Calculations on ZrTi5Te2 [P-4m2] with PBE yield an atomic volume of 18.4 Å3/atom.
With r2SCAN, we obtain for orthorhombic neodymium manganite (remark: 4f moments left out) a maximum atomic magnetic moment μ_max of 3.39 μB, a saturation magnetization of 0.79 T, a magnitude of the spin polarisation P at the Fermi energy of 100 % and an energy of the lowest non-ferromagnetic order relative to the ferromagnetic state of 12 meV per magnetic atom. Measurements on it find an ordered moment of 3.22 μB (for Mn, 1.5 K, neutron powder diffraction).